{"formula": "Hf3NbCN2", "sg": "Imm2, no. 44", "xc": "PBEsol", "formation energy per atom [eV/atom]": -1.25}
{"formula": "PdGaCl6", "sg": "P-1, no. 2", "xc": "PET-MAD-S 1.6 (machine-learned potential)", "remark": "without LO-TO splitting", "ω_max(Γ) [cm^-1]": 318}
{"formula": "Cs3TaS4", "sg": "I-42m, no. 121", "experiment": "Cs3TaS4 (Pnma): volume = 35.46 Å³/atom (153 K, diffraction)", "xc": "PBEsol", "volume per atom [Å^3/atom]": 43.8}
{"formula": "orthorhombic KNbO3", "case": "external pressure of 2.5 GPa", "xc": "RS-DDH", "computed minimum direct energy gap [eV]": 4.645}
{"formula": "Mg4Pd3Cu", "sg": "Cmmm, no. 65", "xc": "r2SCAN", "calculated density [g cm⁻³]": 6.378, "average nearest-neighbor distance ⟨dNN⟩ [Å]": 2.724, "lattice parameter a [Å]": 6.242, "length of lattice vector b [Å]": 12.56, "c-axis lattice parameter [Å]": 6.374}
{"formula": "C36H30Te6", "sg": "P-1, no. 2", "xc": "rVV10", "remark": "doubtful", "electron effective mass m* [m0]": 2.89}
{"formula": "Al3Y3AgCuHg", "sg": "P-6", "xc": "PET-MAD-S 1.6 (machine-learned potential)", "formation energy per atom [eV/atom]": -0.52}
{"formula": "ScPo", "sg": "P63/mmc, no. 194", "xc": "r2SCAN", "formation energy per atom [eV/atom]": -0.82}
{"formula": "ScZr5", "sg": "Cm, no. 8", "case": "external pressure of 2 GPa", "xc": "HSE06", "computed band gap Eg [eV]": 0.00}
{"formula": "SrCuO2", "sg": "Cmcm, no. 63", "case": "+2% axial strain along [010] at fixed cross-section", "xc": "r2SCAN", "density of states N(E) averaged over approximately EF ± 0.2 eV [states/eV per atom]": 0.354, "spin polarization near the Fermi level [%]": -71.30, "highest spin moment of any atom [μ_B]": 0.567, "E_strain [meV atom⁻¹]": 3.241, "stress along the uniaxial loading direction (positive for tension) [GPa]": 3.787}
{"formula": "GaAl2B2As5", "sg": "R3m, no. 160", "xc": "GW (G0W0@r²SCAN)", "strong-absorption edge at α = 10 × 10⁴ cm⁻¹ [eV]": 3.007, "reflectance R at λ = 589 nm [%]": 28.75, "optical constant n at 589 nm": 3.309, "extinction coefficient at 589 nm": 0.084, "optical constant n at 193 nm": 2.045, "extinction coefficient at 193 nm": 3.240}
{"formula": "Mn3N2", "sg": "I4/mmm, no. 139", "case": "under uniaxial strain of -1.5% in the [001] direction", "experiment": "unstrained Mn3N2 (I4/mmm): ordered moment = 3.4 μB (for Mn, 11 K, neutron powder diffraction)", "xc": "r2SCAN", "remark": "not the ground state", "density of states N(E) averaged over approximately EF ± 0.2 eV [states/eV per atom]": 0.558, "spin polarization near the Fermi level [%]": 2.98, "highest spin moment of any atom [μ_B]": 3.062}